DFT results

optB88-vdW predicts that RuRh [No. 221] (on the lattice of RhAl) has a DOS near E_F (about ±0.2 eV) of 2.182 states/eV per atom and a mean Fermi velocity ⟨v_F⟩ of 2.986 10⁵ m/s.
PBEsol predicts that IrNaS2 [No. 156] (remark: doubtful) has an average electronic part of the relative permittivity of 9.540 and a long-wavelength index of refraction (isotropic average) of 3.089.
r2SCAN predicts that Hg3ZnSeTe3 [Pmm2] (+2.4% biaxial strain in the (001) plane, other dimensions held) (remark: without LO-TO splitting) has a top zone-centre optical mode of 162 cm^-1.
HSE06 predicts that ordered Cd0.5Hg0.5S [No. 160] has a lattice parameter a of 4.177 angstrom, a lattice parameter c of 40.87 angstrom, a density of 6.085 g/cc and an average distance from each atom to its closest neighbor of 2.555 angstrom.
r²SCAN+rVV10 gives rhombohedral LaFeO3 [R-3c] a mean atomic volume of 12.1 Å^3/atom. In the lab, LaFeO3 (Pnma) shows a volume of 12.10 Å³/atom (50 K, diffraction).
MACE-MPA-0 (machine-learned potential) predicts that GeO [Pca21] (remark: doubtful: it includes the strain energy of another functional's geometry) has a ΔH_f of -1.30 eV per atom. As measured, GeO (phase not stated) has a formation enthalpy of -250 kJ/mol (298 K).
LDA predicts that RbNa2Sc3S6 [Cm] (remark: doubtful: it includes the strain energy of another functional's geometry) has a ΔH_f of -2.00 eV per atom.
r2SCAN gives SiGe4C [No. 156] (at 1.5 GPa) (remark: without LO-TO splitting) a top zone-centre optical mode of 654 cm^-1.
r²SCAN+rVV10 gives NbS2 [No. 166] a lattice parameter a of 3.375 angstrom, a lattice parameter c of 18.21 angstrom, a density of 4.353 g/cc and an average distance from each atom to its closest neighbor of 2.476 angstrom. In the lab, NbS2 (phase not stated) shows a density of 4.4 g/cm³.
PET-MAD-S 1.6 (machine-learned potential) predicts that Na2CdSnS4 [I-4] (+3.38% shear strain between [110] and [001]) has a strain energy per atom of 1.616 meV/atom and a shear component of the stress tensor of 0.544 GPa.
HISS predicts that ordered Mg0.5Cd0.5SiP2 [No. 82] (-2.4% biaxial strain in the (001) plane) has a calculated E_g (direct) of 2.657 eV, a strain energy per atom of 8.657 meV/atom and an average of the two in-plane principal stresses (tension taken as positive) of -2.856 GPa.
PBEsol predicts that In2YCsI4Br2 [No. 1] (+2% uniaxial strain along [001]) has a strain energy per atom of 0.334 meV/atom and a longitudinal stress in uniaxial tension (+) or compression (−) of 0.122 GPa.
PBEsol predicts that ordered RbKAgAs0.5P0.5 [No. 6] has an average electron effective mass of 0.36 m_0.
HSE06 gives Zn6CuZr2 [No. 191] a calculated band gap E_g of 0.00 eV.
r2SCAN gives Sn2SiGe3 [No. 8] a mean atomic volume of 26.1 Å^3/atom.
r2SCAN gives BaN2 [No. 139] a (ρλ)_ab of 15.25 10⁻¹⁶ Ω m² and a ρλ product along [001] of 7.294 10⁻¹⁶ Ω m².
r2SCAN gives SiPt [No. 221] a DOS near E_F (about ±0.4 eV) of 0.331 states/eV per atom.
LAK gives ordered Sn0.5Ge0.5O2 [No. 119] (at 10 GPa) a calculated E_g (direct) of 3.572 eV.
MACE-MPA-0 (machine-learned potential) predicts that InAu2 [No. 139] has a Hill shear modulus of 16.01 GPa, an E_VRH of 45.39 GPa, a c11 of 92.93 GPa, a c12 of 76.21 GPa, a c13 of 85.62 GPa and a c33 of 207.9 GPa.
HSE12+SOC predicts that ZrCs2Cl6 [No. 164] (+1.5% uniaxial strain along [1-100]) has a lowest optical-branch frequency at the BZ center (negative for an imaginary mode) of 34.84 cm^-1.
HISS gives Ag2ZnSiS4 [I-4] (+0.8% uniaxial strain along [110]) a lowest optical-branch frequency at the BZ center (negative for an imaginary mode) of 41.14 cm^-1.
r²SCAN+SOC gives RhW4 [No. 87] a DOS near E_F (about ±0.2 eV) of 0.981 states/eV per atom.
HSE06 predicts that GaZnCuTi [No. 47] (on the lattice of TiAuZnGa) has a calculated band gap E_g of 0.00 eV.
PBEsol predicts that Ba2Ti3MnAs4O2 [Fmmm] has a mean atomic volume of 18.9 Å^3/atom.